{"compound": "Mo2Ni", "space_group": "I4/mcm, no. 140", "system": "(001)-plane biaxial strain: -1.6%", "method": "LDA", "D(E) averaged from about 0.2 eV below to about 0.2 eV above E_F [states/eV per atom]": 1.071}
{"compound": "ZrSc2Pt3Cd3", "space_group": "Amm2, no. 38", "method": "HSE12", "D(E) averaged from about 0.2 eV below to about 0.2 eV above E_F [states/eV per atom]": 0.496}
{"compound": "C4H4BI3N2", "space_group": "P-1", "method": "rVV10", "remark": "doubtful", "hole effective mass m_h* harmonically averaged over directions [m_0]": 1.402}
{"compound": "Fe3Al", "space_group": "Fm-3m", "system": "+2% biaxial strain in the (111) plane, other dimensions held", "method": "r²SCAN", "computed bandgap [eV]": 0.00, "observed": "unstrained Fe3Al (Fm-3m): band gap = 0 eV (metallic, no gap)"}
{"compound": "TiGeO4", "space_group": "Cmmm, no. 65", "system": "constrained to the SnGeO4 lattice", "method": "r²SCAN", "bulk elastic modulus [GPa]": 166}
{"compound": "Al2NP", "space_group": "R3m, no. 160", "method": "PET-MAD-S 1.6+D3(BJ) (machine-learned potential)", "bulk elastic modulus [GPa]": 124}
{"compound": "Hf2SSeTe2", "space_group": "Pmm2", "method": "GGA-PBEsol", "mass density [g/cm3]": 7.295, "mean NN distance [angstrom]": 2.611, "unit cell dimension a [angstrom]": 3.650, "b lattice parameter [angstrom]": 12.20, "c-axis length [angstrom]": 7.390, "first-shell ⟨d⟩ at the Hf site [angstrom]": 2.632}
{"compound": "InSeO3Cl", "space_group": "P21/m, no. 11", "method": "SevenNet-0 (machine-learned potential)", "average volume per atom [A^3/atom]": 18.7}
{"compound": "TiSn3SSe7", "space_group": "Pm", "system": "-0.8% biaxial strain in the (001) plane", "method": "LDA", "D(E) averaged from about 0.4 eV below to about 0.4 eV above E_F [states/eV per atom]": 0.327}
{"compound": "Ge4SO7", "space_group": "R3, no. 146", "method": "CAM-B3LYP", "computed minimum direct band gap [eV]": 4.556, "median optical excitation energy [eV]": 11.37}
{"compound": "Pt3Co3Ni4", "space_group": "P3m1", "method": "GGA-PBEsol", "average volume per atom [A^3/atom]": 12.2}
{"compound": "Ca2HfSe4", "space_group": "I4/mmm, no. 139", "method": "GGA-PBEsol", "D(E) averaged from about 0.2 eV below to about 0.2 eV above E_F [states/eV per atom]": 0.089}
{"compound": "MoNi2Ga", "space_group": "P4/mmm", "method": "r²SCAN", "single-crystal elastic constant C13 [GPa]": 182.2, "single-crystal elastic constant C33 [GPa]": 262.0, "single-crystal elastic constant C44 [GPa]": 137.5, "Hill-averaged Poisson ratio": 0.317, "longitudinal sound velocity v_l (polycrystalline) [km s⁻¹]": 5.939, "polycrystalline transverse sound velocity [km s⁻¹]": 3.076}
{"compound": "UCo2Ni2In", "space_group": "P-4m2, no. 115", "method": "GGA-PBEsol", "formation enthalpy [eV per atom]": -0.16}
{"compound": "Mg2Si", "space_group": "Fm-3m, no. 225", "system": "+2.4% [111] uniaxial strain, lateral dimensions fixed", "method": "PBEsol+D3(BJ)", "remark": "without LO-TO splitting", "highest Γ-point phonon frequency [cm-1]": 294, "observed": "unstrained Mg2Si (Fm-3m): highest zone-centre phonon = 267 cm⁻¹ (at 300 K)"}
{"compound": "SrCuTeO6", "space_group": "P-31c, no. 163", "method": "SevenNet-l3i5 (machine-learned potential)", "formation enthalpy [eV per atom]": -1.28}
{"compound": "CePtIn2", "space_group": "Cmcm, no. 63", "method": "MS0", "remark": "doubtful: it includes the strain energy of another functional's geometry", "formation enthalpy [eV per atom]": -0.81}
{"compound": "Ca2Au3As4", "space_group": "P4mm, no. 99", "method": "LDA", "average volume per atom [A^3/atom]": 20.2}
{"compound": "Cd2Mg3S3Se2", "space_group": "Imm2, no. 44", "method": "optB88-vdW", "hole effective mass m_h* harmonically averaged over directions [m_0]": 0.504}
{"compound": "Ir3Si", "space_group": "I4/mcm, no. 140", "system": "(001)-plane biaxial strain: +1.5%", "method": "r²SCAN", "unit cell dimension a [angstrom]": 5.333, "c-axis length [angstrom]": 7.888, "mass density [g/cm3]": 17.90, "mean NN distance [angstrom]": 2.473, "min. Si–1NN distance [angstrom]": 2.408, "longest Si–X distance (X = first-shell neighbor) [angstrom]": 2.667, "observed": "unstrained Ir3Si (SeTl type, I4/mcm): a = 5.222, c = 7.934 Å, density = 18.52 g/cm³"}
{"compound": "n = 2 Ruddlesden–Popper Sr3Ti2O7", "system": "(100)-plane biaxial strain: +1.5%", "method": "GGA-PBEsol", "E(ε) − E(0) [meV/atom]": 5.185, "mean in-plane stress σ_∥ (positive = tensile) [GPa]": 4.457}
{"compound": "Ga3In4As4Sb3", "space_group": "R3m, no. 160", "system": "at p = 6 GPa", "method": "r²SCAN", "average volume per atom [A^3/atom]": 26.3}
{"compound": "In6WO12", "space_group": "R-3, no. 148", "system": "ε_[0001] = +3.6%, uniaxial", "method": "PET-OMAD-S (machine-learned potential)", "average volume per atom [A^3/atom]": 12.5, "observed": "unstrained In6WO12 (R-3): volume = 12.19 Å³/atom (diffraction)"}
{"compound": "Cu2InBTe4", "space_group": "I-4", "method": "DD-r2SCANH", "computed bandgap [eV]": 1.42}
{"compound": "Pt4BSi", "space_group": "C2/m, no. 12", "method": "AM05", "computed bandgap [eV]": 0.00}
{"compound": "MoWIr4Si2", "space_group": "P4/mmm, no. 123", "method": "PET-OMat-S (machine-learned potential)", "bulk elastic modulus [GPa]": 282}
{"compound": "In3NAsSb", "space_group": "Cm, no. 8", "system": "Cm-type order, 67% pairs of dissimilar atoms", "method": "LDA", "computed bandgap [eV]": 0.00}
{"compound": "MgGa2SnN4", "space_group": "Fmm2, no. 42", "method": "r²SCAN", "median optical excitation energy [eV]": 7.096}
{"compound": "W2SnS5Te", "space_group": "Cm, no. 8", "method": "PET-MAD-S 1.6+D3(BJ) (machine-learned potential)", "remark": "doubtful: it relaxed to a cell whose proportions differ from the given one's by over 8%", "lowest q = 0 optical phonon frequency ν_opt (minus sign if imaginary) [cm-1]": 57.55}
{"compound": "CoGa2O6", "space_group": "Pnnm, no. 58", "system": "constrained to the IrGa2O6 lattice", "method": "GGA-PBEsol", "net magnetic moment μ [μ_B/atom]": 0.33}
{"compound": "K2ZrTaS6", "space_group": "Fm-3m", "method": "r²SCAN", "mass density [g/cm3]": 3.745, "mean NN distance [angstrom]": 2.642, "unit cell dimension a [angstrom]": 9.874, "mean S-site bond distance (CN = 2) [angstrom]": 2.468}
{"compound": "Sb4TeSe3Cl4", "space_group": "P3m1, no. 156", "system": "constrained to the Sb4TeSe3Br4 lattice", "method": "LDA", "electron effective mass m* [m_0]": 0.22}